Calculated properties

Crystal	Symmetry	Case	experiment	Method	Remark	Result
cubic Sm<sub>3</sub>Au<sub>3</sub>Bi<sub>4</sub>	I-43d	-	-	HSE06+D3	-	volume 24.8 Å3/atom
tetragonal Ni<sub>47</sub>AuGe<sub>16</sub>	I4/mmm	-	-	DFT (r2SCAN)	-	heat of formation -0.23 eV per atom
rhombohedral Mn<sub>5</sub>Pd<sub>10</sub>In<sub>4</sub>Sb	R-3m	(01-18) facet	-	DFT (r2SCAN)	-	surface energy σ 1.31 J/m^2
chalcopyrite LiGaSe<sub>2</sub>	-	-	-	DFT (r2SCAN)	-	heat of formation -1.06 eV per atom
triclinic Zn<sub>8</sub>Ta<sub>15</sub>MoN<sub>32</sub>	P1	(011) facet	-	DFT (r2SCAN)	-	surface energy σ 1.99 J/m^2
monoclinic CuNbO<sub>3</sub>	C2/m	-	-	r²SCAN, averaged at 300 K, over all directions	-	average effective mass of holes 15.76 m0
monoclinic RhAl<sub>31</sub>Bi<sub>16</sub>Sb<sub>16</sub>	C2	(30-1) facet	-	r²SCAN+rVV10	-	surface energy σ 0.66 J/m^2
double perovskite Ca<sub>3</sub>WO<sub>6</sub>	-	-	-	a hybrid's calculation of manganese's light (HSE06 ΔSCF on r²SCAN+U's structure, scaled to measurement)	-	Mn²⁺ photoluminescence (PL) energy 1.842 eV
rhombohedral Rb<sub>2</sub>Na(SO<sub>3</sub>)(OH)<sub>3</sub>	R3	nonmagnetic calculation	-	DFT (r2SCAN)	-	volumetric mass density 3.51 g cm⁻³; cohesive energy (E<sub>coh</sub>) 3.56 eV per atom
monoclinic Ag<sub>7</sub>Al<sub>3</sub>	C2/m	(11-2) facet	-	DFT (r2SCAN)	-	E<sub>vac</sub> − E<sub>F</sub> 4.66 eV
tetragonal SrRh<sub>2</sub>P<sub>2</sub>	I4/mmm	-	-	DFT (r2SCAN)	-	magnetic moment per atom 0.00 μB/atom
rhombohedral AgPbBr<sub>3</sub>	R3c	-	-	hybrid DFT (HSE06)	-	computed E<sub>gap</sub> 3.39 eV
AgY₃N	No. 74	-	-	DFT (r2SCAN)	-	bulk modulus B<sub>0</sub> 91 GPa
La5Sb3	P63/mcm	(0001) surface	-	DFT (r2SCAN)	on the LaSb side of (0001), O next to La, H to La and Sb	DFT-r2SCAN reaction barrier for H<sub>2</sub>O dissociation from the adsorbed molecular precursor 0.17 eV; energy of the H<sub>2</sub>O dissociation transition state with the r2SCAN functional -0.643 eV
FeGe	C2/m	(100) surface, slab: large	-	learned potential, on a structure that it relaxed and DFT didn't	-	machine-learning force field (MLFF) adsorption energy ΔE<sub>ads</sub> of H at a geometry relaxed only with the MLFF -0.52 eV; machine-learning force field (MLFF) adsorption energy ΔE<sub>ads</sub> of N at a geometry relaxed only with the MLFF 0.53 eV; adsorption energy of H relative to that of N from a machine-learned potential, on a structure relaxed with that potential rather than DFT -1.044 eV
trigonal Ge<sub>2</sub>Sb<sub>2</sub>Se<sub>5</sub>	P-3m1	-	-	r²SCAN+rVV10	-	volumetric mass density 5.79 g cm⁻³; cohesive energy (E<sub>coh</sub>) 3.25 eV per atom
cubic Al	Fd-3m	nonmagnetic calculation	Al (Fm-3m): cohesive energy 3.36 eV per atom (sublimation energy); Al (fcc, Fm-3m): density 2.71 g/cm³	DFT (r2SCAN)	-	volumetric mass density 2.68 g cm⁻³; cohesive energy (E<sub>coh</sub>) 3.41 eV per atom; electronic DOS g(E<sub>F</sub>) 0.402 per eV per atom
orthorhombic Rh<sub>4</sub>SnSb	Pmc2<sub>1</sub>	-	-	DFT (r2SCAN)	-	magnetic moment per atom 0.00 μB/atom
rhombohedral Sc<sub>2</sub>CS	R-3m	(10-14) facet	-	DFT (r2SCAN)	-	E<sub>vac</sub> − E<sub>F</sub> 4.03 eV
chalcopyrite MgSnAs<sub>2</sub>	-	-	-	r²SCAN+rVV10	-	volume 27.3 Å3/atom
orthorhombic BaAu<sub>3</sub>In<sub>3</sub>	Pmmn	(121) facet	-	r²SCAN+rVV10	-	surface energy σ 0.87 J/m^2
scheelite-type CaZnF<sub>4</sub>	-	-	highest zone-centre phonon 474 cm⁻¹ (scheelite, single crystal, 300 K, Raman scattering)	r²SCAN+rVV10	-	IR intensity of the strongest mode 419 km/mol per formula unit; total integrated infrared absorption intensity per unit volume 19.40 km/mol per Å³; fraction of the total IR intensity in the strongest line 29 %; maximum phonon frequency ω<sub>max</sub> at the Gamma point (no NAC) 484 cm^-1
defect chalcopyrite CdAl2Se4	I-4	-	bulk modulus 52.1 GPa (at room temperature, by high-pressure x-ray diffraction)	DFT (r2SCAN)	-	bulk modulus B<sub>0</sub> 39 GPa
Sc3Bi2S	Immm	(103) surface	-	DFT (PBEsol)	-	E<sub>vac</sub> − E<sub>F</sub> 3.88 eV
trigonal Ca<sub>2</sub>Ga<sub>2</sub>Se<sub>2</sub>S<sub>3</sub>	P-3m1	-	-	hybrid DFT (HSE06)	-	computed E<sub>gap</sub> 1.87 eV
tetragonal CuBe<sub>2</sub>GaTe<sub>4</sub>	I-4	-	-	hybrid DFT (HSE06)	-	magnetic moment per atom 0.00 μB/atom
BiIr2O6	P-31m	-	-	r²SCAN+rVV10	-	shear modulus of elasticity 59 GPa; tensile modulus 156 GPa
monoclinic Sc<sub>8</sub>CoNi<sub>2</sub>	C2/m	-	-	DFT (r2SCAN)	the magnetic order is undecided	largest atomic magnetic moment 1.08 μ_B; saturation magnetic polarisation J<sub>s</sub> 0.01 T; abs((N_↑ − N_↓)/(N_↑ + N_↓)) at E<sub>F</sub> 22 %; E(lowest non-FM order) − E(FM) 1 meV per magnetic atom
A15 Ta	-	-	Ta (Im-3m): cohesive energy 186.8 kcal/mol, or 8.1 eV per atom (298 K); Ta (cubic, Im-3m): density 16.6 g/cm³	r²SCAN+rVV10	-	volumetric mass density 16.38 g cm⁻³; cohesive energy (E<sub>coh</sub>) 8.32 eV per atom; electronic DOS g(E<sub>F</sub>) 0.489 per eV per atom
monoclinic Hf<sub>2</sub>TiC<sub>2</sub>	C2/m	-	-	DFT (r2SCAN)	-	volumetric mass density 10.14 g cm⁻³; energy above the convex hull of competing phases 24 meV atom⁻¹; cohesive energy (E<sub>coh</sub>) 7.42 eV per atom; electronic DOS g(E<sub>F</sub>) 0.39 per eV per atom
monoclinic Ba<sub>2</sub>VO<sub>4</sub>	P2<sub>1</sub>/c	-	-	r²SCAN+U	the magnetic order is undecided	largest atomic magnetic moment 0.69 μ_B; saturation magnetic polarisation J<sub>s</sub> 0.10 T; E(lowest non-FM order) − E(FM) 0.0 meV per magnetic atom
tetragonal ZrTi<sub>2</sub>Ge	P4<sub>2</sub>/n	(111) facet	-	DFT (r2SCAN)	-	surface energy σ 1.90 J/m^2